{"compound": "cubic LiHfIrSn", "space_group": "F-43m", "method": "B3PW91", "calculated band gap [eV]": 2.74}
{"compound": "tetragonal YMoGa", "space_group": "P4/nmm", "method": "SevenNet-l3i5 (machine-learned potential)", "remark": "doubtful: it relaxed to a cell whose proportions differ from the given one's by over 8%", "lowest optical phonon at the zone centre (negative if imaginary) [cm⁻¹]": 95.44}
{"compound": "tetragonal B3N2As", "space_group": "I-4m2", "system": "+0.75% [110] uniaxial strain", "method": "DD-r2SCANH", "calculated smallest direct gap [eV]": 2.093}
{"compound": "tetragonal WRuCu2", "space_group": "I4/mmm", "method": "r²SCAN", "resistivity from phonons at 300 K (in the basal plane) [μΩ cm]": 15.26, "resistivity from phonons at 300 K (along c) [μΩ cm]": 29.71, "electron-phonon coupling constant λ": 0.565, "electrons' mean free path at 300 K [nm]": 6.110}
{"compound": "trigonal RbGeO6I", "space_group": "P312", "method": "r²SCAN", "static dielectric constant": 6.9}
{"compound": "AgBa2Br5", "space_group": "C2/c", "method": "PET-OMat-S (machine-learned potential)", "bulk modulus [GPa]": 20}
{"compound": "Tl7Sn3", "space_group": "C2/m", "method": "r²SCAN", "volume [Å³/atom]": 29.6}
{"compound": "orthorhombic InSnSb2", "space_group": "Cmmm", "method": "HSE", "density of states within about 0.2 eV of the Fermi level [states/eV per atom]": 0.526, "mean Fermi velocity [10⁵ m/s]": 8.177}
{"compound": "Sc2ZnGeO6", "space_group": "R3", "method": "r²SCAN", "remark": "without LO-TO splitting", "highest zone-center phonon [cm-1]": 671}
{"compound": "trigonal CoPtW2P4", "space_group": "P-3m1", "method": "SevenNet-0 (machine-learned potential)", "remark": "doubtful: it relaxed to a cell whose proportions differ from the given one's by over 8%; without LO-TO splitting", "highest zone-center phonon [cm-1]": 308}
{"compound": "trigonal MgCd3Te4", "space_group": "P3m1", "system": "+1% [1-100] uniaxial strain", "method": "HSE", "lattice constant a [Å]": 4.653, "lattice constant c [Å]": 15.08, "density [g/cm³]": 5.158, "mean distance to the nearest neighbour [Å]": 2.828, "shortest distance from Cd to its first shell of neighbours [Å]": 2.838, "longest distance from Cd to its first shell of neighbours [Å]": 2.848}
{"compound": "tetragonal Ag2ZnPbTe4", "space_group": "I-42m", "system": "at 3 GPa", "method": "PET-OMat-S (machine-learned potential)", "volume [Å³/atom]": 31.6}
{"compound": "trigonal nickel diselenide (NiSe2)", "space_group": "P-3m1", "system": "-2.4% isotropic strain within the (0001) plane", "method": "r2SCAN+D3(BJ)", "volume [Å³/atom]": 17.7, "experimental value": "unstrained NiSe2 (Pa-3): volume 17.67 Å³/atom (diffraction)"}
{"compound": "Cs2GeCl5I", "space_group": "I4mm", "method": "r2SCAN+D3(BJ)", "hole mass (harmonic mean over directions) [m_e]": 1.081}
{"compound": "tetragonal Y2N", "space_group": "I4_1/amd", "method": "GGA-PBEsol", "lowest optical phonon at the zone centre (negative if imaginary) [cm⁻¹]": 133.8}
{"compound": "orthorhombic aluminum niobate (AlNbO4)", "space_group": "Cmmm", "method": "GGA-PBEsol", "transverse speed of sound in a polycrystal [km/s]": 4.905, "elastic Debye temperature [K]": 746.7}